6H-SiC by DFT (LDA) → volume 10.2 Å³ per atom; vs expt.: volume 10.36 Å³/atom (6-layer polytype, diffraction)
BaSrTi2O6 in P4/mmm, no. 123, +1.5% axial strain in the [001] direction by PET-OMAD-S (machine-learned potential) → energy relative to the unstrained cell 2.135 meV/atom, uniaxial stress, positive in tension 3.689 GPa
Hf3Zr2N5 in R-3m, no. 166 by WC → density of states within about 0.2 eV of the Fermi level 0.311 states/eV per atom
Fe9CoPd2 in P4/mmm, -0.75% biaxial strain in the (001) plane by DFT (LDA) → magnetic moment 2.11 μB per atom
Li2Ag3 in I4/mmm by revPBE (remark: doubtful: the k-mesh, or the interpolation on it, may be too coarse) → density of states within about 0.2 eV of the Fermi level 0.284 states/eV per atom
TaWC2 in R-3m, no. 166 by DFT-PBEsol → lattice constant a 3.110 Å, lattice constant c 15.19 Å, density 15.22 g/cm³, mean distance to the nearest neighbour 2.192 Å
demicheleite-(Br) (BiSBr), +3.6% axial strain in the [010] direction by r2SCAN+D3(BJ) → hole mass (harmonic mean over directions) 1.077 m_e, energy relative to the unstrained cell 5.259 meV/atom, uniaxial stress, positive in tension 1.685 GPa
AlNb in P4/mmm, no. 123 by DFT-PBE → density 5.910 g/cm³, mean distance to the nearest neighbour 2.829 Å, lattice constant a 2.829 Å, lattice constant c 4.208 Å, mean distance from the Nb site to its 12 nearest neighbours 2.879 Å